Compound  Symmetry  Case  Method  Remark  Result  observed
SrMgSb (strontium magnesium antimonide)  I4/mmm, #139  at 2 GPa  LDA  -  calculated band gap Eg 0.00 eV  -
SrY₂Al₉ intermetallic  R3̄m, #166  -  r²SCAN  -  phonon-induced electrical resistivity parallel to the basal plane at 300 K 27.22 μΩ cm; c-axis electron-phonon resistivity at 300 K 31.59 μΩ cm; electron-phonon coupling constant λ 0.314; electron mean free path at 300 K 8.232 nm  -
ordered Mg₀.₅Zn₀.₅Pd  P4/mmm, #123  -  HSE06  -  atomic volume 15.0 Å^3/atom  -
hexagonal Fe₃Sn  -  uniaxial [11̄00] strain of -1%  PBEsol+SOC  -  average DOS within approximately ±0.2 eV of the Fermi level 0.650 states/eV per atom; largest atomic spin magnetic moment 2.352 μB; largest magnitude of the atomic orbital moment μL 0.068 μB  unstrained Fe3Sn (P63/mmc): ordered moment = 2.27 μB (single crystal, for Fe, 2 K, SQUID saturation magnetisation per Fe)
Cd₃HgTl₄Cl₄ (cadmium mercury thallium chloride)  I4̄2m, #121  ε_biax = -1.2% in the (001) plane  r2SCAN-L  -  average DOS within approximately ±0.4 eV of the Fermi level 0.108 states/eV per atom  -
LaRhPt  Imma  -  optB88-vdW  -  formation enthalpy -0.90 eV/atom  -
ordered ZnS₀.₇₅Te₀.₂₅  Amm2, #38  -  HSE06  -  formation enthalpy -0.80 eV/atom  -
Cd₂SnS₃ (cadmium tin sulfide)  P3̄m1, #164  in the Pb₂SnS₃ lattice  HSE06  -  calculated lowest direct bandgap 1.369 eV  -
YRh intermetallic  P2₁/m, #11  -  BLYP  -  average DOS within approximately ±0.4 eV of the Fermi level 0.436 states/eV per atom  -
Mg₄GeSiO₈  P3m1, #156  -  r²SCAN  without LO-TO splitting  highest phonon wavenumber at q = 0 (without LO–TO splitting) 953 1/cm  -
ordered Al₂Se₁.₅S₁.₅  Cm, #8  uniaxial [001] strain of -0.5%  HSE06+D3(BJ)  -  calculated lowest direct bandgap 2.315 eV; E_strained − E_unstrained 0.180 meV per atom; longitudinal stress in uniaxial tension (+) or compression (−) -0.569 GPa  -
MgZnPoTe  Cc  -  r²SCAN  -  average distance from the Po site to its 4 nearest neighbors 2.808 Å  -
BaSr₃SSe₃  Pmmm, #47  -  rMS-RPBEl  -  atomic volume 32.7 Å^3/atom  -
NaLiSn₂F₆ (sodium lithium tin fluoride)  R3, #146  -  HSE06  without LO-TO splitting  highest phonon wavenumber at q = 0 (without LO–TO splitting) 467 1/cm  -
Co2NiGe2  R3m  -  optPBE-vdW  -  atomic volume 12.4 Å^3/atom  -
Sr2CaMg3  P4/mmm  -  PBEsol  -  bulk elastic modulus 22 GPa  -